First-principles data

Formula  Space group  Case  lab value  Method  Electron affinity (EA) [eV]
orthorhombic Sr2Si (101) surface  -  terminated by Sr over Si, from the bulk band edges  -  r2SCAN meta-GGA  2.08
brownmillerite Ba2In2O5 (110) surface  -  terminated by a half-occupied layer of In over BaO, from the bulk band edges  -  r2SCAN meta-GGA  2.50
InSe (100) surface  Pnnm, orthorhombic  terminated by Se over In and Se, from the bulk band edges  InSe (layered, R3m): electron affinity 4.45 eV (few layers)  HSE06 hybrid DFT  5.48
pyrite-type PtP2 (100) surface  -  terminated by P over Pt, from the bulk band edges  -  r2SCAN meta-GGA  4.47
Tl2Fe3S4 (101) surface  Ibam, orthorhombic  terminated by S over S, from the bulk band edges  -  r2SCAN meta-GGA  3.88
ZrRhBi  F-43m  (111) surface, ending in Bi over Rh, from the bulk band edges  -  HSE06 hybrid DFT  3.35
erlichmanite (OsS2)  -  (111) face, terminated by 3 S over S, from the bulk band edges  -  HSE06 hybrid DFT  5.97
ZnBeTe2 (101) surface  I-42d, tetragonal  terminated by a half-occupied layer of Te over Zn, from the bulk band edges  -  r2SCAN+rVV10  3.54
Hf3GeO8 (101) surface  I-42m, tetragonal  terminated by O over Hf, from the bulk band edges  -  r2SCAN meta-GGA  1.69
C12H6Br2Cu2FeN8 (001) surface  C2/c, monoclinic  terminated by H over H, from the bulk band edges  -  r2SCAN+rVV10  3.43
Ba3SrRu2O9 (010) surface  C2/c, monoclinic  terminated by a half-occupied layer of Ba2Sr2 over O, from the bulk band edges  -  r2SCAN meta-GGA  1.50
clinopyroxene ZnSiO3 (010) surface  C2/c, monoclinic  terminated by Zn (out of ZnO2) over 2 O (out of ZnO2) and Zn, from the bulk band edges  -  HSE06 hybrid DFT  2.83